Calculated properties

| Crystal | Space group | Case | Functional | Remark | Result | experiment |
|---|---|---|---|---|---|---|
| ZrSiC$_{2}$ | P6$_{3}$mc | - | rVV10 | - | computed band gap 0.7 eV | - |
| Rb2CaH4 | I4/mmm | -2% biaxial strain in the (110) plane | WC | without LO-TO splitting | top optical phonon 1194 cm-1 | - |
| Ga6Al2P7As | P3m1 | +2.25% biaxial strain in the (0001) plane | r²SCAN | - | mean electron mass 0.19 m_e | - |
| wurtzite aluminum arsenide | - | ε_[1$\bar{1}$00] = +1.5%, uniaxial | r2SCAN+rVV10 | - | volume 23 Å³/atom | unstrained AlAs (F-43m): volume 22.67 Å³/atom (diffraction) |
| TiTa | Cmmm | +2.4% uniaxial strain along [100], other dimensions held | CHGNet 0.3.0 (machine-learned potential) | - | energy relative to the unstrained cell 4.490 meV/atom; uniaxial stress, positive in tension 3.462 GPa | - |
| InAl$_{3}$N$_{4}$ | P3m1 | at a pressure of 8 GPa | GW (G0W0 from PBE) | - | computed smallest direct gap 2.720 eV | - |
| gallium(II) sulfide | - | nanosheet | PBEsol | - | lowest optical phonon at the zone centre (negative if imaginary) 67.21 cm⁻¹ | - |
| Pb$_{3}$S$_{2}$Se | P$\bar{3}$m1 | ε_[0001] = -0.75%, uniaxial | SevenNet-0 (machine-learned potential) | - | lowest optical phonon at the zone centre (negative if imaginary) 32.83 cm⁻¹ | - |